Computed values

| Crystal | Space group | Case | experiment | Functional | Remark | Work function [eV] |
|---|---|---|---|---|---|---|
| (10-10) ordered W1.5Mo1.5Al surface | R32 | 10.1 Å slab | - | optPBE-vdW | - | 4.54 |
| (110) Ti3Cu2Al4 surface | C2/m | 11.2 Å slab | - | DFT-LDA | - | 3.94 |
| (001) ZrIr2Si surface | Cmcm | 6.9 Å slab | - | vdW-DF | - | 3.76 |
| (11-20) Cu3Sn surface | P63/mmc | 5.5 Å slab | - | DFT (r2SCAN) | doubtful | 4.30 |
| (010) Ag2CuZn3 surface | Cmmm | 12.6 Å slab | - | WC | - | 4.52 |
| Zr3O | - | (11-20)-oriented slab, thickness ≈ 11 Å, Hf substituted for the outermost Zr | - | rev-vdW-DF2 | - | 3.65 |
| (110) Ta2CN surface | Cmc21 | 4.1 Å slab | - | HSE03 | - | 2.98 |
| (110) Ra2YMoO6 surface | Fm-3m | 6.0 Å slab | - | DFT (r2SCAN) | - | 3.12 |
| (110) Ta5W4Cu surface | P4/mmm | 9.1 Å slab | - | r²SCAN+SOC | - | 4.83 |
| FeCo4Ge | - | (100) film, about 15 Å thick (on the ordered crystal's own axes), with Pt for the outermost Co | - | hybrid DFT (HSE06) | doubtful | 4.80 |
| NiAl2 | - | (100)-oriented slab, thickness ≈ 13 Å, indexed as {111} in the underlying cubic cell, Ga substituted for the outermost Al | - | DFT (r2SCAN) | - | 4.56 |
| Cu2GeTe3 (copper germanium telluride) | Imm2 | (010) face, 18.8 Å slab | - | hybrid DFT (HSE06) | - | 4.80 |
| (110) TaRu2In surface | Fm-3m | 6.7 Å slab | - | DFT (PBEsol) | - | 4.50 |
| (010) SrSn5 surface | Immm | 10.4 Å slab | - | DFT (r2SCAN) | doubtful: the k-mesh, or the interpolation on it, may be too coarse | 3.91 |
| Ni2Cu | C2/c | (001) surface, 4.0 Å film | - | DFT (r2SCAN) | - | 4.84 |
| (110) rutile molybdenum dioxide surface | P42/mnm | 13.1 Å slab | MoO2 (monoclinic distorted rutile, P21/c): work function 5.15 eV (VLEED) | DFT (PBEsol) | doubtful | 4.21 |
| (110) Sc5Co4Cu surface | P4/mmm | 6.5 Å slab | - | r²SCAN+rVV10 | - | 3.94 |
| (001) ScFe4Si2 surface | P42/mnm | 5.6 Å slab | - | hybrid DFT (HSE06) | doubtful | 4.43 |
| (10-10) YZrP2 surface | R-3m | 6.6 Å slab | - | DFT (r2SCAN) | - | 3.79 |
| InPd4Sb3 | - | (010)-oriented slab, film thickness ~11 Å, plane indexed on the ordered lattice | - | DFT (PBEsol) | doubtful: the cells may differ in a second way, such as a distortion that only some of them made, so their differences needn't come from the stated change | 4.76 |
| (100) CaPt2GeSi surface | P4/nmm | 12.7 Å slab | - | DFT (PBEsol) | - | 4.06 |
| (110) Nb2WCrC2 surface | P4mm | 4.4 Å slab | - | DFT (r2SCAN) | - | 4.25 |
| (100) BaIrNiSi2 surface | I-4m2 | 6.0 Å slab | - | r²SCAN+rVV10 | - | 3.32 |
| Hf2Zr2N3 | C2/m | (001) surface, 10.8 Å film | - | hybrid DFT (HSE06) | - | 3.50 |
| (11-20) Ta2NbVN4 surface | P-6m2 | 4.3 Å slab | - | DFT-LDA | - | 3.81 |
| (100) V5Al3 surface | I4/mmm | 5.5 Å slab | - | HISS | - | 4.31 |
| (10-10) YAuSi surface | P-62m | 12.0 Å slab | - | DFT-LDA | - | 2.77 |
| WVS4 | Cm | sheet, 2 layers | - | r²SCAN+D3(BJ) | - | 6.01 |
| AgIn4 | I4/m | (110) surface, 14.6 Å film | - | DFT (r2SCAN) | doubtful: the cells may differ in a second way, such as a distortion that only some of them made, so their differences needn't come from the stated change | 4.08 |
| NbW8 | - | (100)-oriented slab, thickness ≈ 10 Å, Mo substituted for the outermost W | - | vdW-DF-C09 | - | 3.56 |
| (10-11) RuRh surface | P-3m1 | 9.0 Å slab | - | DFT (r2SCAN) | - | 4.65 |
| (110) CaRu2Ga3 surface | Cmcm | 12.1 Å slab | - | hybrid DFT (HSE06) | - | 3.82 |